When B2 CoHf in Pm-3m, no. 221 is calculated with DFT (LDA) (remark: not the ground state), the atomic volume is 14.6 Å^3/atom. When it is measured, the volume is 15.84 Å³/atom (diffraction).
We ran MACE-MPA-0 (machine-learned potential) on SnGeS2 in R-3m and found that its atomic volume is 22.6 Å^3/atom.
We ran DFT (r2SCAN) on orthorhombic AlCu6Ge in Pmm2, no. 25 ((100) in-plane biaxial strain of +2%, no out-of-plane cell relaxation) and found that its density of states within about 0.2 eV of the Fermi energy is 0.279 states/eV per atom, its E_strain is 9.586 meV per atom and its average in-plane stress (tensile positive) is 5.947 GPa.
We ran PBE+D2 on monoclinic AsNb3P2 in Cm, no. 8 (Cm site ordering, fraction of unlike pairs = 42%) and found that its theoretical VBM–CBM gap is 0.00 eV.
We ran DFT-PBEsol on tetragonal HfO6Pb2Ti in P4/mmm, no. 123 (pressurized to 3 GPa) and found that its atomic volume is 12.8 Å^3/atom.
When rhombohedral BiTaTe4 in R-3m, no. 166 is calculated with DFT-PBE, the heat of formation is -0.10 eV atom⁻¹.
When orthorhombic Co3Fe2Ni3 in Pmmm, no. 47 is calculated with CHGNet 0.3.0 (machine-learned potential), the atomic volume is 11.0 Å^3/atom.
When C40 CrSi2 in P6222 (+3% uniaxial strain along [0001], other dimensions held) is calculated with hybrid DFT (HSE06), the theoretical minimum direct band gap is 1.649 eV. In experiments on unstrained CrSi2 (P6222), the smallest direct gap is 0.67 eV (optical absorption).